According to vdW-DF-cx, CdCl2-type CoCl2 (space group R-3m) has an average volume per atom of 18.9 Å³/atom. When it is measured, the volume is 21.09 Å³/atom (diffraction).
At the r2SCAN meta-GGA level, ScInGa2O6 (space group #146) (-0.75% biaxial strain in the (0001) plane) shows an electron effective mass m* of 0.31 m₀.